Crystal	Symmetry	Case	Method	Remark	Result	experiment
TiSi	Cmmm	+0.8% biaxial strain in the (010) plane	DFT (PBE)	-	density of states within about 0.2 eV of the Fermi level 0.548 states/eV per atom; energy relative to the unstrained cell 0.825 meV/atom; mean in-plane stress, positive in tension 1.419 GPa	-
VCuI<sub>2</sub>F	P2/m	-	HSEsol	-	computed band gap 1.42 eV	-
CdGeO<sub>3</sub>	R-3c	+2% biaxial strain in the (0001) plane, other dimensions held	r2SCAN meta-GGA	-	mean electron mass 0.19 m_e	-
Ge3N4	P31c	+2% biaxial strain in the (0001) plane	r2SCAN meta-GGA	-	lattice constant a 8.386 Å; lattice constant c 5.876 Å; density 5.085 g/cm³; mean distance to the nearest neighbour 1.846 Å; shortest distance from Ge to its first shell of neighbours 1.837 Å; longest distance from Ge to its first shell of neighbours 1.866 Å	unstrained Ge3N4 (α, P31c): a = 8.196, c = 5.93 Å, density 5.25 g/cm³
AuSb<sub>2</sub>	Pa-3	-	r2SCAN meta-GGA	doubtful	density of states within about 0.4 eV of the Fermi level 0.452 states/eV per atom	-
ZrTiGeSi<sub>3</sub>	C2	+1% biaxial strain in the (001) plane	DFT (PBEsol)	-	density of states within about 0.2 eV of the Fermi level 0.343 states/eV per atom	-
A15 Nb<sub>3</sub>Sn	Pm-3n	at 6 GPa	PET-MAD-S 1.6 (machine-learned potential)	-	volume 18.0 Å³/atom	Nb3Sn (Pm-3n) at ambient pressure: volume 18.64 Å³/atom (diffraction)
HfSe2	-	sheet	DFT-LDA	-	electron affinity 5.25 eV	-
GeSi<sub>2</sub>O<sub>6</sub>	C2	+2.4% uniaxial strain along [001]	GW (G₀W₀@PBE)	-	computed smallest direct gap 8.026 eV	-
NiFe	R-3m	-	EAM (force field)	-	energy relative to the CsCl type structure 109.4 meV/atom	-
NiAs-type CrTe	-	-1% biaxial strain in the (0001) plane	DFT (PBEsol)	-	net moment 1.68 μB/atom	unstrained CrTe (NiAs type, P63/mmc): saturation moment per atom 1.23 μB
SnSi5C6	Cm	-	SevenNet-l3i5 (machine-learned potential)	-	elastic Debye temperature 808.0 K	-
ZrNb7	P2/m	-2.25% biaxial strain in the (100) plane, other dimensions held	ADP (force field)	-	energy relative to the unstrained cell 20.57 meV/atom; mean in-plane stress, positive in tension -8.777 GPa	-
Pb<sub>2</sub>ZrSnO<sub>6</sub>	Pmm2	-	DFT (PBE)	-	lattice constant a 4.159 Å; lattice constant b 8.269 Å; lattice constant c 4.250 Å; density 8.182 g/cm³; mean distance to the nearest neighbour 2.148 Å	-
cubic AlSb	-	+3% biaxial strain in the (001) plane, other dimensions held	SCAN	-	hole mass (harmonic mean over directions) 0.158 m_e; energy relative to the unstrained cell 19.63 meV/atom; mean in-plane stress, positive in tension 3.360 GPa	unstrained AlSb (F-43m): hole mass 0.4 m_e (mean value)
CaSrGe<sub>2</sub>O<sub>6</sub>	P4/mmm	-	PBE+D3(BJ)	-	computed band gap 0.00 eV	-